formula & symmetry & system & theory & result & expt. \\
\hline
Ag$_2$ZnBr$_4$ (silver zinc bromide) & P$\bar{4}$2m & - & DFT (r2SCAN) & elastic Debye temperature θ$_D$ 100.9 K & - \\
MgZn2O3 & P-3m1 & (10-10) surface, 10.4 Å film & HSE12s & calculated E$_g$^dir 1.557 eV & MgZn2O3 (alloy, P63mc): band gap 3.99 eV (film, optical transmission) \\